Computed values

PBE gives Ni2Cu2InGa (P-6m2) a calculated band gap of 0.00 eV.

SevenNet-0 (machine-learned potential) gives Li3In (Pm-3m, no. 221) a cell volume per atom of 18.6 A^3/atom.

r2SCAN+D3(BJ) gives Pt2S2SeTe (C2/m) (+0.5% uniaxial strain along [010]) a unit cell dimension a of 12.54 angstrom, a b-axis length of 3.714 angstrom, a c lattice constant of 12.74 angstrom, a mass density of 8.438 g cm⁻³, a mean nearest-neighbour (NN) spacing of 2.450 angstrom and a d_min(Te–first shell) of 2.624 angstrom.

PBE gives Na4SbNbAs4 (I222) a Debye temperature from elastic constants of 168.5 K.

LDA predicts that ZrPtSSe3 (Pm, no. 6) has a cell volume per atom of 20.7 A^3/atom.

PET-OMat-S (machine-learned potential) predicts that ordered Hf1.5Zr0.5N (Amm2, no. 38) has a cell volume per atom of 15.7 A^3/atom.

GLLB-SC gives berndtite (tin disulfide) (P-3m1, no. 164) ((0001) plane strained biaxially by +1.6%) a calculated lowest direct band-gap energy E_dir of 2.365 eV. When unstrained SnS2 (P-3m1) is measured, the smallest direct gap is 2.88 eV (optical measurement).

r2SCAN gives L12 Fe3Ga (Pm-3m) a density of electronic states g(E) within roughly 0.2 eV on either side of the Fermi level of 0.400 states/eV per atom, an average electron speed at the Fermi level of 3.587 10⁵ m/s, a spin polarization ratio near the Fermi energy of -42.80 %, a GH of 60.79 GPa, a VRH Young's modulus of 163.2 GPa and an elastic stiffness c11 of 196.2 GPa.

PBE+D3 predicts that InAl2GaO6 (R3, no. 146) ((0001) plane strained biaxially by +1%) has a calculated band gap of 2.63 eV.

PET-OMAD-S+D3(BJ) (machine-learned potential) predicts that In3GaAl2Sb6 (Cm) has a bulk modulus of 50 GPa.

rev-vdW-DF2 predicts that Sn2SbAuTe5 (P3m1, no. 156) has a density of electronic states g(E) within roughly 0.2 eV on either side of the Fermi level of 0.611 states/eV per atom.

GFN1-xTB (tight binding) predicts that ordered Ge0.25Si0.75C (P3m1, no. 156) has a bulk modulus of 194 GPa.

SevenNet-l3i5 (machine-learned potential) gives Hf2TiSnO8 (Immm) a cell volume per atom of 12.2 A^3/atom.

PBE predicts that Ca5As3H (P63/mcm, no. 193) ((0001) plane strained biaxially by +1%) has a hole conductivity effective mass (directional harmonic mean) of 0.201 m0, a strain energy of 1.808 meV atom⁻¹ and a mean biaxial stress (tension positive) of 1.286 GPa.

GW (G₀W₀@LDA) gives titanium oxyfluoride (TiOF2) (P4/mmm, no. 123) (at a pressure of 1.5 GPa) (remark: doubtful: the step to a band edge, which was taken from another method's bands, may not hold here) a calculated band gap of 4.20 eV. In the lab, TiOF2 (cubic, Pm-3m) at ambient pressure shows a band gap of 2.97 eV (powder, UV-Vis diffuse reflectance).

PET-OMAD-S (machine-learned potential) gives HfZrTi2O8 (Pm, no. 6) ([001] axis strained uniaxially by +2%) a cell volume per atom of 18.4 A^3/atom.

PBE gives Ni2AlSe2 (I4/mmm, no. 139) (in the unit cell of Ni2TlSe2) a ρ0 × λ (∥ c) of 20.86 10⁻¹⁶ Ω m².

GW (G₀W₀@PBEsol) predicts that Pb2SnTiO6 (Pmm2, no. 25) has a calculated band gap of 3.26 eV.

PBE predicts that InAlAsSb (R3m) has a cell volume per atom of 29.6 A^3/atom.

EAM (force field) gives L12 PdAu3 a longitudinal wave speed cL in a polycrystal of 3.517 km s⁻¹, a shear sound speed (polycrystalline) of 1.379 km s⁻¹ and a Debye temperature from elastic constants of 183.1 K.

RPBE predicts that In3GaO6 (R3) (+1.5% biaxial strain in the (0001) plane, other dimensions held) (remark: doubtful) has a hole conductivity effective mass (directional harmonic mean) of 1.834 m0.

PBE+D3(BJ) gives Ga4TeSe3 (P3m1) (+1% biaxial strain in the (0001) plane, other dimensions held) an effective mass of electrons of 0.07 m0.

PBE+D3(BJ) predicts that ordered SnS0.5Se1.5 (P-3m1, no. 164) (at a pressure of 0.5 GPa) has an effective mass of electrons of 0.27 m0.

PBEsol gives Sr2HfTiO6 (P4/mmm, no. 123) an E_f of -3.36 eV per atom.